- K5Fe8S10 (I4/m): r2SCAN (remark: the magnetic order is undecided) largest atom-resolved magnetic moment 3.18 μ_B, saturation magnetic polarisation J$_{s}$ 0.02 T, min(E$_{non}$-FM) − E$_{FM}$ -148 meV per magnetic atom
- cubic Tl$_{2}$Ni$_{2}$(SO$_{4}$)$_{3}$ (P2$_{1}$3, cubic): r2SCAN+U (remark: the magnetic order is undecided) largest atom-resolved magnetic moment 1.76 μ_B, saturation magnetic polarisation J$_{s}$ 0.00 T, min(E$_{non}$-FM) − E$_{FM}$ -2 meV per magnetic atom
- monoclinic Cs$_{4}$KNiO$_{4}$ (P2$_{1}$/c, monoclinic): r2SCAN+U (remark: the magnetic order is undecided) largest atom-resolved magnetic moment 1.82 μ_B, saturation magnetic polarisation J$_{s}$ 0.13 T, min(E$_{non}$-FM) − E$_{FM}$ 0.0 meV per magnetic atom
- trigonal HfTaC (P3m1, trigonal): r2SCAN (remark: the magnetic order is undecided) largest atom-resolved magnetic moment 0.06 μ_B, saturation magnetic polarisation J$_{s}$ 0.09 T, absolute spin polarisation at the Fermi level 26 %
- TaNi2Te2 (P-3m1): r2SCAN (remark: the magnetic order is undecided) largest atom-resolved magnetic moment 0.20 μ_B, saturation magnetic polarisation J$_{s}$ 0.00 T, absolute spin polarisation at the Fermi level 0.00 %, min(E$_{non}$-FM) − E$_{FM}$ -1 meV per magnetic atom
- V2Se (P4/nmm): r2SCAN+rVV10 (remark: the magnetic order is undecided) largest atom-resolved magnetic moment 0.79 μ_B, saturation magnetic polarisation J$_{s}$ 0.00 T, absolute spin polarisation at the Fermi level 0.00 %
- monoclinic Ni$_{17}$O$_{24}$ (P2/m, monoclinic): r2SCAN+U largest atom-resolved magnetic moment 1.66 μ_B, saturation magnetic polarisation J$_{s}$ 0.00 T, min(E$_{non}$-FM) − E$_{FM}$ -74 meV per magnetic atom
- hexagonal Ti$_{2}$GaO (P6$_{3}$/mmc, hexagonal): r2SCAN (remark: the magnetic order is undecided) largest atom-resolved magnetic moment 0.19 μ_B, saturation magnetic polarisation J$_{s}$ 0.00 T, absolute spin polarisation at the Fermi level 0.00 %, min(E$_{non}$-FM) − E$_{FM}$ -1 meV per magnetic atom
- monoclinic YTiRuO$_{6}$ (P2/c, monoclinic): HSE06 largest atom-resolved magnetic moment 1.57 μ_B, saturation magnetic polarisation J$_{s}$ 0.00 T, min(E$_{non}$-FM) − E$_{FM}$ -20 meV per magnetic atom
- monoclinic BiVO$_{3}$ (P2$_{1}$/c, monoclinic): r2SCAN+U largest atom-resolved magnetic moment 1.53 μ_B, saturation magnetic polarisation J$_{s}$ 0.00 T, min(E$_{non}$-FM) − E$_{FM}$ -2 meV per magnetic atom
- monoclinic KNaGdScS$_{4}$ (P2$_{1}$/m, monoclinic): r2SCAN (remark: the magnetic order is undecided) largest atom-resolved magnetic moment 6.96 μ_B, saturation magnetic polarisation J$_{s}$ 0.44 T, min(E$_{non}$-FM) − E$_{FM}$ -1 meV per magnetic atom
- tetragonal vanadium dioxide (P4/nmm, tetragonal): r2SCAN+D4 largest atom-resolved magnetic moment 0.65 μ_B, saturation magnetic polarisation J$_{s}$ 0.00 T, min(E$_{non}$-FM) − E$_{FM}$ -50 meV per magnetic atom
- tetragonal BaLa$_{2}$MnS$_{5}$ (I4/mcm, tetragonal): r2SCAN largest atom-resolved magnetic moment 3.99 μ_B, saturation magnetic polarisation J$_{s}$ 0.00 T, min(E$_{non}$-FM) − E$_{FM}$ -25 meV per magnetic atom [experiment: ordered moment 4.21 μB (for Mn, 7 K, powder neutron diffraction)]
- hexagonal NiWN$_{2}$ (P6$_{3}$/mmc, hexagonal): r2SCAN largest atom-resolved magnetic moment 1.37 μ_B, saturation magnetic polarisation J$_{s}$ 0.00 T, absolute spin polarisation at the Fermi level 0.00 %, min(E$_{non}$-FM) − E$_{FM}$ -93 meV per magnetic atom
- monoclinic Ag$_{2}$NiGa$_{2}$Te$_{5}$ (Cm, monoclinic): HSE06 (remark: the magnetic order is undecided) largest atom-resolved magnetic moment 1.23 μ_B, saturation magnetic polarisation J$_{s}$ 0.06 T, min(E$_{non}$-FM) − E$_{FM}$ 5 meV per magnetic atom
- orthorhombic Cu$_{3}$W$_{2}$O$_{9}$ (Pnma, orthorhombic): r2SCAN+U largest atom-resolved magnetic moment 0.74 μ_B, saturation magnetic polarisation J$_{s}$ 0.00 T, min(E$_{non}$-FM) − E$_{FM}$ -11 meV per magnetic atom
- cubic LuYFe$_{4}$ (F$\bar{4}$3m, cubic): r2SCAN largest atom-resolved magnetic moment 2.55 μ_B, saturation magnetic polarisation J$_{s}$ 0.90 T, absolute spin polarisation at the Fermi level 80 %, min(E$_{non}$-FM) − E$_{FM}$ 83 meV per magnetic atom
- cubic Sc$_{3}$MnCo$_{4}$Ru$_{4}$Al$_{4}$ (P$\bar{4}$3m, cubic): r2SCAN largest atom-resolved magnetic moment 3.17 μ_B, saturation magnetic polarisation J$_{s}$ 0.00 T, absolute spin polarisation at the Fermi level 0.00 %, min(E$_{non}$-FM) − E$_{FM}$ -65 meV per magnetic atom
- marcasite LiO2 (Pnnm): r2SCAN largest atom-resolved magnetic moment 0.28 μ_B, saturation magnetic polarisation J$_{s}$ 0.00 T, min(E$_{non}$-FM) − E$_{FM}$ -21 meV per magnetic atom
- monoclinic Ba$_{3}$Sr$_{2}$Co$_{2}$N$_{4}$ (P2$_{1}$/c, monoclinic): r2SCAN largest atom-resolved magnetic moment 1.59 μ_B, saturation magnetic polarisation J$_{s}$ 0.18 T, min(E$_{non}$-FM) − E$_{FM}$ 2 meV per magnetic atom
- VMnCo4GaSi (I41md): r2SCAN largest atom-resolved magnetic moment 3.28 μ_B, saturation magnetic polarisation J$_{s}$ 0.90 T, absolute spin polarisation at the Fermi level 100 %, min(E$_{non}$-FM) − E$_{FM}$ 162 meV per magnetic atom
- monoclinic CuNi$_{4}$O$_{5}$ (C2/m, monoclinic): r2SCAN+U largest atom-resolved magnetic moment 1.65 μ_B, saturation magnetic polarisation J$_{s}$ 0.00 T, min(E$_{non}$-FM) − E$_{FM}$ -97 meV per magnetic atom
- o-lutetium manganite: r2SCAN+U largest atom-resolved magnetic moment 3.34 μ_B, saturation magnetic polarisation J$_{s}$ 0.85 T, min(E$_{non}$-FM) − E$_{FM}$ 4 meV per magnetic atom [experiment: ordered moment 3.37 μB (for Mn, 8 K, neutron powder diffraction)]
- NiPtO2 (I4122): r2SCAN+U largest atom-resolved magnetic moment 1.61 μ_B, saturation magnetic polarisation J$_{s}$ 0.00 T, min(E$_{non}$-FM) − E$_{FM}$ -38.8 meV per magnetic atom